Simulation summary

With r²SCAN, we obtain for LuSBr (Pmmn) a calculated band gap of 3.25 eV.

With G0W0 with spin-orbit coupling, we obtain for In2HgSe4 (I-4) a calculated band gap of 1.55 eV. In experiments on it, the band gap is 1.45 eV.

Calculations on SnBa2S3F2 (Pnma) with HSE06 yield a calculated band gap of 3.46 eV. Experiment gives SnBa2S3F2 (orthorhombic) a band gap of 3.21 eV (powder).

Calculations on InLi3O3 (P-31m) with HSE06 yield a calculated band gap of 4.69 eV.

Calculations on InSbBr6 (C2) with DD-RSH-CAM with spin-orbit coupling yield a calculated band gap of 3.60 eV.

With HSE06, we obtain for MgCaGeO4 olivine a calculated band gap of 5.58 eV.

With HSE06, we obtain for Ba2NbSbO6 (R3) a calculated band gap of 3.27 eV.

Calculations on Ga4Rb3AsBr12 (I23) with HSE06 yield a calculated band gap of 4.26 eV.